First-principles data

rhombohedral Ni$_{2}$CoFe$_{2}$ [R$\bar{3}$m], +0.75% equibiaxial strain in (0001); MACE-MPA-0 (machine-learned potential); volume per atom: 12 A^3/atom
HfTi2CN2 [P-3m1]; PBE (remark: doubtful: it includes the strain energy of another functional's geometry); E$_{f}$: -1.5 eV/atom
Al4P3As [Amm2]; r²SCAN; electron band mass: 0.31 m_e
Eu3Ga2P4 [C2/c]; PBE+U; net spin moment: 2.3 μB per atom
Li2NiAlO4 [C2/m], -0.75% biaxial strain in the (001) plane; PBEsol; calculated energy gap: 0.0 eV
rock-salt HfN [Fm-3m]; PBE (remark: doubtful); volume per atom: 12 A^3/atom; vs experimental value: volume 11.53 Å³/atom (diffraction)
TiVO4 [Pmn21], +1% biaxial strain in the (001) plane; PBEsol; volume per atom: 10 A^3/atom
cubic Ni$_{3}$Fe$_{4}$YO$_{12}$ [Im$\bar{3}$]; PBE+U; E$_{f}$: -1.6 eV/atom
SnGeSb4Te8 [C2/m], -1.6% biaxial strain in the (100) plane; PBE; volume per atom: 31 A^3/atom
tetragonal FeMnBi$_{2}$O$_{6}$ [P4/mmm]; CHGNet 0.3.0 (machine-learned potential); volume per atom: 12 A^3/atom
tetragonal ordered Hf$_{0.25}$Zr$_{0.75}$S$_{2}$ [P$\bar{4}$m2]; PBEsol; harmonic average of the effective mass of holes over crystal directions: 0.357 m_e
Zn3S2Se [C222], +2.4% uniaxial strain along [010]; PBE; a-axis length: 3.817 angstrom; b: 6.924 angstrom; cell parameter along the c axis: 8.800 angstrom; crystal density: 4.844 g/cm3; average distance from each atom to its closest neighbor: 2.419 angstrom; min. S–1NN distance: 2.395 angstrom
gamma-TaNO; PBEsol (remark: doubtful); harmonic average of the effective mass of holes over crystal directions: 1.066 m_e
triclinic ordered SnS$_{0.25}$Se$_{0.75}$ [P$\bar{1}$]; HSE06 (remark: doubtful: the step to a band edge, which was taken from another method's bands, may not hold here); calculated energy gap: 0.0 eV; vs experimental value: SnS0.25Se0.75 (alloy, Pnma): band gap 0.99 eV (77 K)
alpha′-Ag3In [Pm-3m]; PBE; a-axis length: 4.236 angstrom; crystal density: 9.576 g/cm3; average distance from each atom to its closest neighbor: 2.995 angstrom; min. In–1NN distance: 2.995 angstrom; longest In bond length in the first coordination shell: 2.995 angstrom; vs experimental value: a = 4.144 Å (diffraction)
alpha-Fe$_{2}$O$_{3}$ [R$\bar{3}$c], spin-paired calculation; r²SCAN (remark: doubtful); average DOS within approximately ±0.4 eV of the Fermi level: 1.256 states/eV per atom; energy difference E − E(FM start): 780.5 meV per Fe atom
SnTiZrS$_{6}$, 2D sheet, lattice fixed to that of ZrTiSnSe$_{6}$; PBE; calculated lowest direct bandgap: 1.160 eV
W3TiSi5 [Cm]; PBEsol; volume per atom: 14 A^3/atom
tetragonal Na$_{3}$AsSe$_{4}$ [P$\bar{4}$2$_{1}$c], +2.25% equibiaxial strain in (001); PBEsol; a-axis length: 7.440 angstrom; average distance from each atom to its closest neighbor: 2.594 angstrom
Cu3Au-type Rh$_{3}$Hf, -2.4% equibiaxial strain in (001); r²SCAN; lowest optical phonon frequency at Γ (imaginary shown as negative): 129.9 cm-1
tetragonal CdSiP$_{2}$ [I$\bar{4}$2d]; r²SCAN; calculated energy gap: 1.6 eV; vs experimental value: band gap 2.2 eV
rhombohedral ordered Na$_{0.5}$Li$_{0.5}$NbO$_{3}$ [R3]; PBEsol; E$_{f}$: -2.6 eV/atom
cubic perovskite SnPbO$_{3}$ [Pm$\bar{3}$m]; PBE; lowest optical phonon frequency at Γ (imaginary shown as negative): -117.6 cm-1
ilmenite TiCdO$_{3}$; PBE (remark: without LO-TO splitting); highest optical phonon frequency at Γ: 658 cm-1; vs experimental value: highest zone-centre phonon 694 cm⁻¹ (powder, Raman spectroscopy)